crystal & symmetry & system & experimental value & functional & remark & result \\
\hline
MnTaMoIr & F-43m & - & - & WC & - & density of states within about 0.2 eV of the Fermi energy 0.844 states/eV per atom; average v$_F$ 2.744 10⁵ m/s; spin polarisation of the electronic states near the Fermi level 67.18 %; largest local spin magnetic moment μ$_{spin}$ 2.966 μ_B \\
TiNi2Al5 & Cm & - & - & optB88-vdW & - & density of states within about 0.2 eV of the Fermi energy 0.462 states/eV per atom \\
Sc$_3$RuIr$_2$Ga$_3$ & P-62m & - & - & MS-PBEl & doubtful & density of states within about 0.2 eV of the Fermi energy 0.749 states/eV per atom \\
SnAu2SbBi2 & Cm & - & - & HSE06 hybrid DFT & doubtful: it relaxed to a cell whose proportions differ from the given one's by over 8% & density of states within about 0.2 eV of the Fermi energy 0.285 states/eV per atom \\
Mn4Pt5 & I4/mmm & - & - & r2SCAN meta-GGA & - & density of states within about 0.2 eV of the Fermi energy 0.373 states/eV per atom; spin polarisation of the electronic states near the Fermi level 0.76 %; largest local spin magnetic moment μ$_{spin}$ 4.066 μ_B \\
TaPt$_6$Sn & P4/mmm & (001) in-plane biaxial strain of -4.5%, no out-of-plane cell relaxation & - & HSE06 hybrid DFT & - & density of states within about 0.2 eV of the Fermi energy 0.396 states/eV per atom \\
V$_2$Mn$_4$GeSi & P4/mmm & - & - & r2SCAN meta-GGA & - & density of states within about 0.2 eV of the Fermi energy 0.830 states/eV per atom; shear modulus (VRH average) 128.2 GPa; Young's modulus (Voigt–Reuss–Hill average) 329.0 GPa; c$_{11}$ 412.9 GPa; c$_{12}$ 159.2 GPa; c$_{13}$ 168.3 GPa \\
manganese monogermanide & Pm-3m & - & MnGe (B20, P213): ordered moment 1.81 μB (for Mn, neutron powder diffraction) & r2SCAN meta-GGA & - & density of states within about 0.2 eV of the Fermi energy 0.778 states/eV per atom; average v$_F$ 5.139 10⁵ m/s; spin polarisation of the electronic states near the Fermi level -59.76 %; largest local spin magnetic moment μ$_{spin}$ 3.920 μ_B \\
TiNiAl & P6$_3$/mmc & - & - & r2SCAN meta-GGA & - & density of states within about 0.2 eV of the Fermi energy 0.754 states/eV per atom \\
YNi$_4$Cd & F-43m & (001)-plane biaxial strain: -0.5% & - & r2SCAN meta-GGA & - & density of states within about 0.2 eV of the Fermi energy 0.659 states/eV per atom; strain-induced change in total energy 0.560 meV/atom; mean in-plane normal stress in the tension-positive convention -1.095 GPa \\
copper(II) cyanamide & R-3m & - & - & r²SCAN+D3(BJ) & - & density of states within about 0.2 eV of the Fermi energy 0.483 states/eV per atom; average v$_F$ 3.923 10⁵ m/s \\
NiAl3 & Pmmm & -1.6% biaxial strain in the (010) plane & - & DFT-LDA & - & density of states within about 0.2 eV of the Fermi energy 0.407 states/eV per atom; average v$_F$ 7.298 10⁵ m/s \\